- Li2 S3 Si1 (Cmc21), at 4 GPa: r2SCAN+D3(BJ) volume 17.6 Å³/atom
- Cu2 I4 Zn1 (I-42m), -1% uniaxial strain along [100]: DD-RSH-CAM calculated band gap 4.14 eV; vs experiment: Cu2 I4 Zn1 (I-42m): band gap = 3.1 eV (film, optical absorption)